Calculated properties

Task: estimate the HSE06 hybrid DFT result for BaO8Se2Tl2 (R-3m).
Answer: calculated energy band gap 5.48 eV

Q: What does HSE06 hybrid DFT give for Y3Sc3Al2N8 (yttrium scandium aluminum nitride) (R3m) (uniaxial strain ∥ [1-100]: +1.5%, transverse dimensions constant)?
A: The mean NN distance is 2.254 Å, the distance from nitrogen to the closest atom in its first coordination shell is 2.167 Å and the maximum distance from N to its first-shell neighbors is 2.374 Å.

Q: What does r2SCAN meta-GGA give for Hf3Zr3PtSb2 (P-62m) (+2% biaxial strain in the (0001) plane)?
A: The average volume per atom is 22.1 Å³ per atom.

Task: estimate the LDA+SOC result for the V-W compound VW2 (I4/mmm) (constrained to the VMn2 lattice).
Answer: calculated energy band gap 0.00 eV

Q: What does MACE-MPA-0 (machine-learned potential) give for BaO8P2Te (C2/m)?
A: The Hill shear modulus is 23.02 GPa, the Young's modulus (Voigt–Reuss–Hill average) is 60.89 GPa, the polycrystalline Poisson's ratio ν (Hill average) is 0.323, the polycrystalline longitudinal sound velocity is 4.680 km s⁻¹, the polycrystalline shear wave velocity is 2.396 km s⁻¹ and the ΘD (elastic) is 319.1 K.

Task: estimate the DFT (PBEsol) result for CsO8ScTe2 (P-3m1).
Answer: ΔHf -1.59 eV/atom

Task: estimate the r2SCAN meta-GGA result for Cu3PTe4 (P-43m).
Answer: theoretical density 5.912 g/cm³, mean NN distance 2.547 Å, lattice parameter along the a axis 5.902 Å and mean distance d_avg of the 4 nearest atoms from the P site 2.612 Å

Q: What does HSE06 hybrid DFT give for LaAlF6 (lanthanum aluminum fluoride) (Fm-3m)?
A: The average volume per atom is 17.7 Å³ per atom.

Task: estimate the SevenNet-l3i5 (machine-learned potential) result for In3KP2Te2 (P-4m2) (remark: doubtful: the cell is unstable against strain in DFT).
Answer: incompressibility 31 GPa

Q: What does DFT (PBEsol) give for Cd4SSe2Te (P-4m2) (+0.5% uniaxial strain along [001])?
A: The electron effective mass is 0.05 m₀.

Q: What does r2SCAN meta-GGA give for Li2CoInF7 (Ima2)?
A: The net spin moment is 0.00 μ_B/atom.

Task: estimate the r²SCAN+D3(BJ) result for VReTe4 (vanadium rhenium telluride) (Cm) (at p = 4 GPa).
Answer: DOS within ~0.2 eV of EF 0.406 states/eV per atom

Q: What does sX-LDA give for C7H6N2 (P21) (at 1 GPa)?
A: The calculated minimum direct energy gap is 4.047 eV.

Task: estimate the PET-MAD-S 1.6 (machine-learned potential) result for CdK2SiTe4 (I-42m) (I-42m chemical order, 33% hetero-pairs).
Answer: energy relative to the I-42m ordering with 100% unlike pairs 75.28 meV/atom

Task: estimate the DFT (PBEsol) result for MgSn2Sb2 (magnesium tin antimonide) (R-3m).
Answer: second-order elastic constant C33 59.44 GPa, second-order elastic constant C44 29.30 GPa, polycrystalline Poisson's ratio ν (Hill average) 0.279, polycrystalline longitudinal sound velocity 3.614 km s⁻¹, polycrystalline shear wave velocity 2.001 km s⁻¹ and ΘD (elastic) 219.4 K

As measured, unstrained HfO2 (monoclinic, P21/c) has a smallest direct gap of 5.61 eV (powder, 300 K, diffuse reflectance).
Q: What does r2SCAN meta-GGA give for monoclinic HfO2 (P21/c) (+1.5% shear strain between [010] and [001])?
A: The calculated minimum direct energy gap is 4.666 eV.

Task: estimate the r2SCAN meta-GGA result for Hf5ZrSn2Ge (Amm2) (+1.2% uniaxial strain along [010]).
Answer: calculated energy band gap 0.00 eV

Q: What does PET-OMat-S (machine-learned potential) give for PrRhNiGeSb (P4/nmm)?
A: The ΔHf is -0.78 eV/atom.

Q: What does WC give for L12 Ni3Pt?
A: The DOS within ~0.2 eV of EF is 1.611 states/eV per atom, the mean magnitude of the group velocity on the Fermi surface is 2.576 10⁵ m/s, the spin polarization ratio near the Fermi energy is -60.80 %, the largest local magnetic moment (spin contribution) is 0.707 μB, the magneto-crystalline anisotropy energy per atom (positive values indicate an easy axis) is 0.000 meV/atom and the magneto-crystalline anisotropy energy (MAE) per volume (positive values favour an easy axis) is 0.000 MJ/m³.

Task: estimate the DFT (PBEsol) result for Cd5Hg3S7Te (Cm).
Answer: ΔHf -0.41 eV/atom

Task: estimate the HISS result for Zr2W2N3 (C2/m) (+0.8% uniaxial strain along [100]).
Answer: DOS within ~0.2 eV of EF 0.172 states/eV per atom, strain energy Es 0.883 meV/atom and uniaxial stress (tension positive) 2.854 GPa

Q: What does TPSS give for ordered WSe1.5Te0.5 (P3m1) (constrained to the Ti2Se3Te lattice)?
A: The calculated energy band gap is 0.00 eV.

Task: estimate the DFT (PBEsol) result for the Eu-Mg-La compound EuMg2La (Fm-3m).
Answer: DOS within ~0.2 eV of EF 1.588 states/eV per atom, mean magnitude of the group velocity on the Fermi surface 2.057 10⁵ m/s, spin polarization ratio near the Fermi energy 35.89 % and largest local magnetic moment (spin contribution) 6.605 μB

Task: estimate the DFT (PBEsol) result for CrWN2 (chromium tungsten nitride) (R3m) (↑↑↓ spin order) (remark: doubtful).
Answer: energy relative to the ferromagnetically initialized state -152.6 meV per Cr atom